Calculated properties

PET-MAD-S 1.6 (machine-learned potential) run on Ru2Ge3 in P-4c2 finished: formation energy from the elements = -0.32 eV per atom
r²SCAN run on ZnSnO3 in C2/m, no. 12, +3.6% uniaxial strain along [010], other dimensions held finished: energy difference ΔE with respect to the unstrained lattice = 14.14 meV per atom, longitudinal stress in uniaxial tension (+) or compression (−) = 10.01 GPa
GGA-PBEsol run on Hf3C2N in C2/m, no. 12, +1.5% biaxial strain in the (010) plane finished: density of electronic states g(E) within roughly 0.4 eV on either side of the Fermi level = 0.197 states/eV per atom, energy difference ΔE with respect to the unstrained lattice = 9.680 meV per atom, average in-plane stress (tensile positive) = 8.531 GPa
MACE-MPA-0 (machine-learned potential) run on SnGe2C in R3m, no. 160 finished: formation energy from the elements = 0.43 eV per atom
PET-OMat-S (machine-learned potential) run on Tl2Ga2SeTe3 in Fmm2, no. 42, +1% biaxial strain in the (100) plane finished: energy difference ΔE with respect to the unstrained lattice = 0.835 meV per atom, average in-plane stress (tensile positive) = 0.402 GPa
GGA-PBE run on InSb-I finished: a = 6.634 Å, volumetric mass density = 5.381 g/cc, mean nearest-neighbor separation = 2.873 Å [expt.: a = 6.48 Å (300 K), density = 5.775 g/cm³ (cubic, 300 K)]
LDA run on MnI2 in P-3m1, at 6 GPa (remark: not the ground state) finished: softest optical mode frequency at q = 0 (negative if unstable) = 89.25 1/cm
GGA-PBEsol run on AuAg4In3 in P-6m2, no. 187 finished: formation energy from the elements = 0.05 eV per atom
GGA-PBEsol run on Ni2AgCu in Fm-3m, no. 225 finished: volumetric mass density = 9.809 g/cc, mean nearest-neighbor separation = 2.513 Å, a = 5.804 Å, ⟨dNN⟩ (Ni site, 8-fold coordination) = 2.513 Å
LDA+SOC run on TiSnS4 in P3m1, no. 156, on the lattice of ZrSnS4 finished: calculated energy gap = 0.41 eV
PBE+D3(BJ) run on H2O in P42nm, no. 102 finished: cell volume per atom = 6.3 Å³/atom [expt.: H2O (R-3): volume = 8.45 Å³/atom (diffraction)]
GGA-PBEsol run on CaSrAl7Ge in P4mm, no. 99 (remark: doubtful: it includes the strain energy of another functional's geometry) finished: formation energy from the elements = -0.22 eV per atom
AM05 run on Sc2InGaSe6 in P-3m1, no. 164 finished: softest optical mode frequency at q = 0 (negative if unstable) = 30.30 1/cm
GGA-PBEsol run on B3PSb2 in P3m1, no. 156, +1% biaxial strain in the (0001) plane finished: out-of-plane strain normal to (0001) = -0.282 %
HSEsol run on LaNbO4 in P2/c, no. 13, on the lattice of YNbO4 finished: calculated energy gap = 5.05 eV [expt.: unstrained LaNbO4 (monoclinic fergusonite, C2/c): band gap = 4.35 eV (powder, UV-vis diffuse reflectance)]
PBE+U run on V7TlO12 in C2/m, no. 12 finished: cell volume per atom = 11.0 Å³/atom
GGA-PBEsol run on AlB2-type WB2 in P6/mmm finished: density of electronic states g(E) within roughly 0.2 eV on either side of the Fermi level = 0.456 states/eV per atom
rSCAN run on PdCo3 in R-3m, no. 166, -2.25% biaxial strain in the (0001) plane finished: density of electronic states g(E) within roughly 0.2 eV on either side of the Fermi level = 0.883 states/eV per atom, mean magnitude of the group velocity on the Fermi surface = 3.590 10⁵ m/s, spin polarization near the Fermi level = -67.36 %, largest on-site spin moment = 1.970 μ_B
PBE+D3(BJ) run on P-Cu2WS4, +3% biaxial strain in the (001) plane, other dimensions held finished: mean nearest-neighbor separation = 2.271 Å, shortest W–neighbor distance in the first coordination shell = 2.245 Å, maximum distance from W to its first-shell neighbors = 2.245 Å
MACE-MPA-0 (machine-learned potential) run on ScInAl2N4 in Pm, no. 6 finished: K0 = 147 GPa
PBEsol+D3(BJ) run on Be3MgO4 in I-42m, no. 121 finished: calculated energy gap = 5.70 eV
GGA-PBEsol run on Cu2GaAlO4 in P-3m1 (remark: without LO-TO splitting) finished: maximum zone-center phonon frequency (no LO-TO splitting) = 775 1/cm
r²SCAN run on TaNb2P3 in Fdd2, no. 43 finished: a = 4.713 Å, b-axis lattice constant = 14.14 Å, c-axis length = 11.43 Å, volumetric mass density = 8.019 g/cc, mean nearest-neighbor separation = 2.533 Å, shortest P–neighbor distance in the first coordination shell = 2.533 Å
optB88-vdW run on PbBi in P4/mmm, no. 123 finished: density of electronic states g(E) within roughly 0.2 eV on either side of the Fermi level = 0.535 states/eV per atom